Calculated properties

GW (G0W0 from r2SCAN) run on C17H10FN3O2 (P-1) finished: theoretical band gap = 4.12 eV
PET-MAD-S 1.6 (machine-learned potential) run on BaAg2 (Cmmm) finished: shear modulus (Hill average) = 16.20 GPa, Young's modulus (Hill average) = 43.19 GPa, highest zone-centre vibration of the computed cell = 133.8 cm⁻¹, Poisson's ratio (Hill average) = 0.333, longitudinal speed of sound in a polycrystal = 3.118 km/s, transverse speed of sound in a polycrystal = 1.562 km/s
SevenNet-l3i5 (machine-learned potential) run on Cr2B (Fddd), (001) in-plane biaxial strain of +1.2% finished: energy relative to the unstrained cell = 4.475 meV/atom, mean in-plane stress, positive in tension = 6.217 GPa
rVV10 run on C2Cl4N3P (Cmcm), pressurized to 1 GPa finished: volume = 18.0 Å³/atom
MACE-MPA-0 (machine-learned potential) run on CdHgZn3S5 (R3m) (remark: without LO-TO splitting) finished: highest zone-center phonon frequency = 314 cm-1
DFT (PBEsol) run on PbFI, two-dimensional crystal, ΔL/L_0 = +2% along the in-plane direction orthogonal to a shortest lattice vector, other dimensions clamped finished: electron affinity = 4.32 eV
r2SCAN+D3(BJ) run on C22H4F8O2 (P-1) (remark: doubtful: two programs disagree under rVV10) finished: lattice constant b = 5.397 Å; vs expt.: a = 4.894, b = 5.627, c = 14.684 Å (single crystal, 296 K, single-crystal X-ray diffraction, on the paper's own axes)
r2SCAN meta-GGA run on MgCd2Sn2Se5 (R-3m) finished: volume = 24.2 Å³/atom
optB88-vdW run on Zr3Se (Cmcm) (remark: doubtful: it includes the strain energy of another functional's geometry) finished: formation energy = -0.71 eV/atom
r2SCAN meta-GGA run on TaNbPdS6 (Cm) (remark: doubtful: it includes the strain energy of another functional's geometry) finished: formation energy = -0.99 eV/atom
DFT (PBEsol) run on Y2C3N6 (R-3c) finished: volume = 16.0 Å³/atom
r2SCAN meta-GGA run on Y2N (P63mc) finished: density = 5.036 g/cm³, mean distance to the nearest neighbour = 2.421 Å, lattice constant a = 3.516 Å, lattice constant c = 11.82 Å, mean distance from the Y site to its 3 nearest neighbours = 2.429 Å
r2SCAN+rVV10 run on ZrTiSnSe6 (P3m1) finished: formation energy = -1.09 eV/atom
SevenNet-l3i5 (machine-learned potential) run on Ru6CoCu (Pm-3) finished: formation energy = 0.23 eV/atom
r2SCAN meta-GGA run on LuPt2Al2 (P4/nmm) finished: formation energy = -1.18 eV/atom
r2SCANh run on HgCd3Se2Te2 (P3m1) finished: volume = 31.8 Å³/atom
MACE-MPA-0 (machine-learned potential) run on Sc4PdPt2Ga (R-3m) finished: bulk modulus = 108 GPa
DFT (PBEsol) run on Sc3CoPt2 (P4/mmm) finished: volume = 16.5 Å³/atom
evGW@r2SCAN run on pyrite-type GeN2, -3% [111] uniaxial strain finished: onset of strong absorption (10 per μm) = 5.545 eV, reflectance at 589 nm = 16.87 %, refractive index at 589 nm = 2.394, extinction coefficient at 589 nm = 0.000, refractive index at 193 nm = 2.912, extinction coefficient at 193 nm = 0.405
TASK run on B6P2AsSb3 (P3m1) (remark: doubtful: the gap is so narrow that the bands may be inverted) finished: mean electron effective mass = 0.37 m_e
rVV10 run on C10H16O5 (P1) finished: lowest optical phonon at the zone centre (negative if imaginary) = 61.07 cm⁻¹
SG4 run on ZnIrBr6 (P-3) finished: density of states within about 0.4 eV of the Fermi level = 0.669 states/eV per atom
rVV10 run on C14H22Cl2Cu2N4O2 (P-1), pressurized to 4 GPa finished: theoretical band gap = 0.84 eV
rev-vdW-DF2 run on Pt5SSe8Te (P3m1), (0001) in-plane biaxial strain of +0.75% finished: density of states within about 0.4 eV of the Fermi level = 0.309 states/eV per atom, energy relative to the unstrained cell = 1.165 meV/atom, mean in-plane stress, positive in tension = 1.260 GPa